First-principles data

| compound | symmetry | system | theory | remark | result | measured |
|---|---|---|---|---|---|---|
| BiSb3STe5 | Pm | +2.4% uniaxial strain along [001], other dimensions held | HISS+SOC | - | calculated electronic band gap 0.2 eV | - |
| Ga3Ge2Mg3Pt | P-62m | - | DFT-PBEsol | - | density of states within about 0.2 eV of the Fermi energy 0.172 states/eV per atom | - |
| C4GeHf2Si3 | R3m | at 6 GPa | HISS | - | density of states within about 0.2 eV of the Fermi energy 0.210 states/eV per atom | - |
| VMo2N3 | R32 | - | DFT-r2SCAN | - | ρ_calc 8.208 g/cm3; avg. NN distance rNN 2.127 Å; lattice parameter a 4.898 Å; lattice parameter c 8.321 Å; avg. distance from Mo to its 6 NNs 2.147 Å; avg. distance from V to its 6 NNs 2.133 Å | - |
| Ba2O6SrZn3 | C2 | - | DFT-PBEsol | - | one-third of the trace of the high-frequency dielectric tensor 4.191; long-wavelength refractive index n∞ averaged over polarisation directions 2.047 | - |
| Sc6WO12 | R-3 | on the lattice of Ti6WO12 | DFT-PBEsol | - | wavenumber of the lowest-lying optical phonon at the Brillouin zone centre (negative if imaginary) 144.6 1/cm | - |
| In2PSb | Cm | - | HISS | - | average volume per atom 29 Å³ per atom | - |
| BaSn2 | Imma | - | DFT-PBEsol | - | ρ_calc 6.409 g/cm3; avg. NN distance rNN 3.212 Å; lattice parameter a 4.988 Å; b-axis length 7.875 Å; lattice parameter c 9.888 Å; average of the 4 shortest interatomic distances from the Sn site 3.102 Å | - |
| K2ZnSiS4 | I-4 | - | PET-OMAD-S (machine-learned potential) | - | Voigt–Reuss–Hill shear modulus 11.93 GPa; E_Hill 31.88 GPa; C11 73.85 GPa; C12 27.50 GPa; C13 24.82 GPa; C33 28.27 GPa | - |
| InN4Sc2Y | Pmmm | +0.75% biaxial strain in the (010) plane | DFT-r2SCAN | - | distance from yttrium to the furthest atom in its first coordination sphere 2.352 Å; ε⊥ (normal to the (010) plane) -0.520 % | - |
| AgLa5 | P4/mmm | +2% biaxial strain in the (110) plane | HSE12s | - | calculated electronic band gap 0.0 eV | - |
| AgInCl4 | I-4 | - | DFT (LDA) | - | average volume per atom 26 Å³ per atom | - |
| AlAuBa2 | Amm2 | on the lattice of Ba2MgAu | DFT (LDA) | - | density of states within about 0.2 eV of the Fermi energy 0.871 states/eV per atom; Fermi velocity averaged over the Fermi surface 2.869 10⁵ m/s | - |
| PdPtSn2S8 | P-1 | +3.6% biaxial strain in the (100) plane | HSE06+D3(BJ) | - | average volume per atom 20 Å³ per atom | - |
| K2ZnGeCl6 | R3 | -1.5% biaxial strain in the (10-10) plane | DFT-PBEsol | - | calculated minimum direct band gap 3.386 eV | - |
| AgBHg2Se4 | I-4 | +1.6% biaxial strain in the (001) plane, other dimensions held | LC-ωPBE | - | calculated electronic band gap 4.9 eV | - |
| MgCd2HgS4 | I-42m | -0.5% biaxial strain in the (001) plane | DFT-PBEsol | without LO-TO splitting | top zone-centre optical mode 345 1/cm | - |
| N2W3 | R-3m | - | MACE-MPA-0 (machine-learned potential) | doubtful: it relaxed to a cell whose proportions differ from the given one's by over 8% | formation energy per atom 0.0 eV atom⁻¹ | - |
| Pd3PtAg2S6 | P-3m1 | at 8 GPa | DFT-HSE06 | - | lattice parameter a 6.852 Å; lattice parameter c 5.018 Å; ρ_calc 7.508 g/cm3; avg. NN distance rNN 2.370 Å; smallest first-neighbour distance of sulfur 2.299 Å; distance from sulfur to the furthest atom in its first coordination sphere 2.367 Å | - |
| AgGaS3Zn | Cm | - | GW (G0W0 from HSE06) | - | calculated electronic band gap 2.3 eV | - |
| Mn3Pb | P4mm | - | MACE-MPA-0 (machine-learned potential) | doubtful | formation energy per atom 0.4 eV atom⁻¹ | - |
| AgCaNi2Zn2 | P-3m1 | - | DFT-PBEsol | without LO-TO splitting | top zone-centre optical mode 231 1/cm | - |
| V4W | R-3m | - | DFT-r2SCAN | - | ρph(300 K) in the ab plane 21.08 uOhm cm; phonon-limited resistivity along the c axis at 300 K 24.23 uOhm cm; electron-phonon coupling parameter 0.921; mean free path of electrons at 300 K 2.555 nm | - |
| Cs2O4PTl | Imm2 | - | r2SCAN+D3(BJ)-ATM | - | one-third of the trace of the high-frequency dielectric tensor 3.148; long-wavelength refractive index n∞ averaged over polarisation directions 1.774 | - |
| GeO8Si2Ti | Immm | +1.6% biaxial strain in the (001) plane, other dimensions held | DFT-PBEsol | - | strain-induced change in total energy 10.60 meV per atom; mean in-plane stress σ∥ (positive = tensile) 11.52 GPa | - |
| S3TeTi2 | P3m1 | - | rVV10 | - | density of states within about 0.2 eV of the Fermi energy 0.403 states/eV per atom; Voigt–Reuss–Hill shear modulus 22.67 GPa; E_Hill 56.94 GPa; C11 112.1 GPa; C12 28.72 GPa; C13 14.10 GPa | - |
| β-tungsten monoboride | Cmcm | - | HISS | - | average volume per atom 10 Å³ per atom | WB (I41/amd): volume 10.27 Å³/atom (diffraction) |
| AsGaIn3P3 | Amm2 | +3% biaxial strain in the (001) plane | DFT-HSE06 | - | average volume per atom 26 Å³ per atom | - |
| HfMo2S8W | P-6m2 | - | r2SCAN+D3(BJ) | without LO-TO splitting | top zone-centre optical mode 458 1/cm | - |
| In7Sn2 | P-31m | +0.8% biaxial strain in the (11-20) plane | DFT-r2SCAN | - | wavenumber of the lowest-lying optical phonon at the Brillouin zone centre (negative if imaginary) 27.70 1/cm | - |
| Al4As2NP | P-42m | -2% biaxial strain in the (001) plane | PET-MAD-S 1.6 (machine-learned potential) | - | wavenumber of the lowest-lying optical phonon at the Brillouin zone centre (negative if imaginary) 118.1 1/cm | - |
| Hf2AlN3 | Immm | - | BEEF-vdW | - | average volume per atom 11 Å³ per atom | - |